Calculated properties

We ran PBE on SrHg (space group Pm-3m) (on the lattice of CaHg) and found that its density of states within about 0.2 eV of the Fermi level is 0.559 states/eV per atom, its mean Fermi velocity is 6.834 10⁵ m/s, its shear modulus (Hill average) is 23.66 GPa, its Young's modulus (Hill average) is 62.45 GPa, its elastic constant C11 is 76.76 GPa and its elastic constant C12 is 48.31 GPa.

When HfZrNbN3 (space group Imm2) (under biaxial strain of -0.8% in the (001) plane) is calculated with PBE, the density of states within about 0.2 eV of the Fermi level is 0.321 states/eV per atom, the energy relative to the unstrained cell is 2.418 meV/atom and the mean in-plane stress, positive in tension is -4.088 GPa.

When tungsten diphosphide (space group C2/m) (under biaxial strain of -0.5% in the (010) plane) is calculated with PBEsol, the density of states within about 0.2 eV of the Fermi level is 0.267 states/eV per atom, the energy relative to the unstrained cell is 1.206 meV/atom and the mean in-plane stress, positive in tension is -2.639 GPa.

In experiments on MnCo2Ge (Fm-3m), the ordered moment is 3.61 μB (for Mn, spin moment, neutron scattering). We ran PBEsol on L21 MnCo2Ge and found that its density of states within about 0.2 eV of the Fermi level is 0.321 states/eV per atom, its mean Fermi velocity is 5.013 10⁵ m/s, its spin polarisation near the Fermi level is 97.59 % and its largest spin moment on one atom is 2.905 μB.

We ran PBE on Ti2SeS (space group Imm2) (-1.5% biaxial strain in the (100) plane) (remark: doubtful) and found that its density of states within about 0.2 eV of the Fermi level is 0.205 states/eV per atom.

We ran PBE+D3(BJ) on ZrSeTe (space group P63mc) and found that its density of states within about 0.2 eV of the Fermi level is 0.229 states/eV per atom.

Experiment gives BiCrO3 (C2/c) an ordered moment of 2.55 μB (for Cr, by neutron diffraction). When bismuth chromite (space group P4mm) is calculated with PBE (remark: not the ground state; doubtful), the density of states within about 0.2 eV of the Fermi level is 0.069 states/eV per atom, the spin polarisation near the Fermi level is 80.53 % and the largest spin moment on one atom is 2.274 μB.

When ordered Zr0.5Ti0.5Si2 (space group F222) is calculated with PBE, the density of states within about 0.2 eV of the Fermi level is 0.349 states/eV per atom.

We ran PBE on famatinite-type Cu3AsSe4 ([001] axis strained uniaxially by +0.75%) and found that its density of states within about 0.2 eV of the Fermi level is 0.351 states/eV per atom.

In the lab, Nb (Im-3m) shows a shear modulus of 37.7 GPa, a Young's modulus of 110 GPa (bcc), a C11 of 252.7 GPa (bcc, single crystal) and a C12 of 134.5 GPa (bcc). We ran PW91 on body-centered cubic niobium and found that its density of states within about 0.2 eV of the Fermi level is 1.540 states/eV per atom, its mean Fermi velocity is 5.517 10⁵ m/s, its shear modulus (Hill average) is 23.05 GPa, its Young's modulus (Hill average) is 66.19 GPa, its elastic constant C11 is 243.3 GPa and its elastic constant C12 is 135.2 GPa.

We ran PBE on SnSi2Ge3 (space group P3m1) (under biaxial strain of +2% in the (0001) plane) and found that its density of states within about 0.2 eV of the Fermi level is 0.043 states/eV per atom.

We ran r2SCAN+rVV10 on NbOs2Al (space group Fm-3m) and found that its density of states within about 0.2 eV of the Fermi level is 0.057 states/eV per atom.

When TaVSe5 (space group I4mm) (under 4 GPa pressure) is calculated with r2SCAN, the density of states within about 0.2 eV of the Fermi level is 0.579 states/eV per atom.

When Sr2HfRuO6 (space group P4/mmm) is calculated with r2SCAN+rVV10, the density of states within about 0.2 eV of the Fermi level is 0.164 states/eV per atom, the spin polarisation near the Fermi level is -99.96 % and the largest spin moment on one atom is 1.464 μB.

In the lab, Fe (Im-3m) shows a shear modulus of 81.4 GPa (293 K) and a Young's modulus of 211 GPa (electrolytic iron). We ran PBEsol on iron (space group Fm-3m) (remark: doubtful) and found that its density of states within about 0.2 eV of the Fermi level is 1.626 states/eV per atom, its mean Fermi velocity is 3.751 10⁵ m/s, its shear modulus (Hill average) is 192.0 GPa, its Young's modulus (Hill average) is 480.0 GPa, its elastic constant C11 is 473.4 GPa and its elastic constant C12 is 243.5 GPa.

We ran LDA on PtMn2 (space group Immm) (remark: not the ground state) and found that its density of states within about 0.2 eV of the Fermi level is 1.480 states/eV per atom, its mean Fermi velocity is 2.646 10⁵ m/s and its largest spin moment on one atom is 0.000 μB.

When SrAl2PbO6 (space group P4/mmm) is calculated with PW91, the density of states within about 0.2 eV of the Fermi level is 0.709 states/eV per atom.

We ran PBEsol on Zn2PH (space group P-6m2) (under 4 GPa pressure) and found that its density of states within about 0.2 eV of the Fermi level is 0.075 states/eV per atom.

We ran PBE on TiMoN (space group I41md) and found that its density of states within about 0.2 eV of the Fermi level is 0.872 states/eV per atom.

We ran revPBE on Pd3Sn (space group Pmmn) (under biaxial strain of +1.6% in the (100) plane) and found that its density of states within about 0.2 eV of the Fermi level is 0.386 states/eV per atom.

When silver telluride (space group F-43m) is calculated with PBE+D3(BJ) (remark: doubtful: the average over energy may be far from the value at the Fermi level itself, and can even change the other way), the density of states within about 0.2 eV of the Fermi level is 0.112 states/eV per atom.

When Ti2NI (space group P-6m2) is calculated with WC, the density of states within about 0.2 eV of the Fermi level is 0.813 states/eV per atom and the mean Fermi velocity is 2.213 10⁵ m/s.

When Pt3TeSSe4 (space group Cm) is calculated with LDA, the density of states within about 0.2 eV of the Fermi level is 0.192 states/eV per atom.

We ran r2SCAN on Pt3Zn3Sn2 (space group Pmm2) ([100] axis strained uniaxially by -1%) and found that its density of states within about 0.2 eV of the Fermi level is 0.302 states/eV per atom, its energy relative to the unstrained cell is 0.180 meV/atom and its uniaxial stress, positive in tension is -0.368 GPa.

When WPtS3Te (space group P3m1) is calculated with LDA, the density of states within about 0.2 eV of the Fermi level is 0.535 states/eV per atom.

We ran r2SCAN+rVV10 on HfMoSeTe3 (space group P3m1) (+2% biaxial strain in the (0001) plane) and found that its density of states within about 0.2 eV of the Fermi level is 0.194 states/eV per atom.

We ran AM05 on HfWTi2Si4 (space group Pm) and found that its density of states within about 0.2 eV of the Fermi level is 0.564 states/eV per atom.

In experiments on YVO3 (low-temperature perovskite phase (below 75 K), Pnma), the ordered moment is 1.72 μB (single crystal, for V, neutron diffraction magnetic refinement). We ran r2SCAN+rVV10 on YVO3 (space group Imma) and found that its density of states within about 0.2 eV of the Fermi level is 0.407 states/eV per atom, its spin polarisation near the Fermi level is 100 % and its largest spin moment on one atom is 1.820 μB.

We ran PBEsol on HfMoN2 (space group P-6m2) and found that its density of states within about 0.2 eV of the Fermi level is 0.610 states/eV per atom and its mean Fermi velocity is 2.933 10⁵ m/s.

We ran PBEsol on indium(I) sulfide (space group Pn-3m) (remark: doubtful) and found that its density of states within about 0.2 eV of the Fermi level is 0.988 states/eV per atom.

When hcp platinum is calculated with PBE, the density of states within about 0.2 eV of the Fermi level is 1.836 states/eV per atom.

When Hf2TaNb2C5 (space group C2/m) (shear strain of +1.12% between the [100] and [010] directions) is calculated with PBEsol, the density of states within about 0.2 eV of the Fermi level is 0.309 states/eV per atom, the energy relative to the unstrained cell is 1.138 meV/atom and the shear stress is 2.875 GPa.